Computed values

* rhombohedral Sc₂SnHfO₆ (R3̄, no. 148), at 3 GPa: PBE volume 13.9 Å³/atom
* cubic HfNF (F4̄3m, no. 216): PBEsol static dielectric constant 29.6
* h-scandium nitride: r²SCAN+rVV10 volume 13.4 Å³/atom [expt.: ScN (Fm-3m): volume 11.39 Å³/atom (diffraction)]
* lead selenide, freestanding sheet, uniaxial strain of +1% in the sheet plane, transverse to the shortest primitive vector: rVV10 electron effective mass 0.13 m_e
* tetragonal BaReBi₂ (I4̄m2, no. 119): r2SCAN density of states within about 0.2 eV of the Fermi level 0.741 states/eV per atom
* rhombohedral silicon carbide (R3̄m, no. 166): PET-OMAD-S (machine-learned potential) shear modulus (Hill average) 154.1 GPa, Young's modulus (Hill average) 366.2 GPa, elastic constant C11 451.6 GPa, elastic constant C12 93.71 GPa, elastic constant C13 38.06 GPa, elastic constant C33 518.5 GPa [expt.: SiC (α, P63mc): shear modulus 191 GPa (ceramic, extrapolated to zero porosity), Young's modulus 414 GPa (ceramic)]
* orthorhombic CoWP (Pnma, no. 62): SCAN density of states within about 0.4 eV of the Fermi level 0.511 states/eV per atom
* hexagonal TaNbN₂ (P6̄, no. 174): MACE-MPA-0 (machine-learned potential) formation energy -1.00 eV/atom
* rhombohedral InAl₃O₆ (R3, no. 146): GW (G₀W₀@PBE) calculated smallest direct gap 5.969 eV
* tetragonal SrCaGaTaO₆ (I4̄, no. 82): MACE-MPA-0 (machine-learned potential) formation energy -2.91 eV/atom
* Mo2STe3 (P3m1), -2% biaxial strain in the (0001) plane: HSE06 calculated band gap 0.84 eV
* BiSb₃Te₆, freestanding sheet, biaxial in-plane strain ε = +1%: HSEsol electron affinity 4.62 eV
* tetragonal scandium tantalate (P4̄m2, no. 115): r2SCAN calculated smallest direct gap 3.371 eV
* Mn5Ni10In4Sb (R-3m): PBE formation energy -0.09 eV/atom
* trigonal copper magnesium tin sulfide (P3̄m1, no. 164): PBE volume 23.3 Å³/atom
* orthorhombic antimony(III) oxide (Pccn, no. 56): PBE calculated band gap 2.02 eV [expt.: optical gap 3.3 eV (orthorhombic)]
* rhombohedral SnGeSi₆ (R3m, no. 160): r2SCAN volume 22.1 Å³/atom
* orthorhombic Al₃PAs₂ (Imm2, no. 44), [100] axis strained by +2%, remaining dimensions unchanged: PBE energy relative to the unstrained cell 3.665 meV/atom, uniaxial stress, positive in tension 2.610 GPa
* hexagonal Na₂CuNbO₄ (P6̄m2, no. 187): PBE density of states within about 0.2 eV of the Fermi level 0.216 states/eV per atom
* hexagonal zinc sulphide (P6₃mc, no. 186), at 12 GPa: TPSS calculated band gap 2.93 eV [expt.: ZnS (4H, P63mc) at ambient pressure: band gap 3.85 eV]
* cubic Mo₆GaAs (Pm3̄, no. 200): WC density of states within about 0.2 eV of the Fermi level 0.466 states/eV per atom
* SnSiC2 (P3m1), P3m1 order with 38% unlike pairs: PBEsol formation energy 0.40 eV/atom
* trigonal W₂Se₃Te (P3m1, no. 156), ε_[112̄0] = -2%, uniaxial: rev-vdW-DF2 lattice constant a 3.351 Å, lattice constant c 13.40 Å, density 9.444 g/cm³, mean distance to the nearest neighbour 2.572 Å, shortest distance from W to its first shell of neighbours 2.539 Å, longest distance from W to its first shell of neighbours 2.726 Å
* monoclinic Hg₂CrO₄ (C2/c, no. 15): MS2 (remark: doubtful: it includes the strain energy of another functional's geometry) formation energy -1.06 eV/atom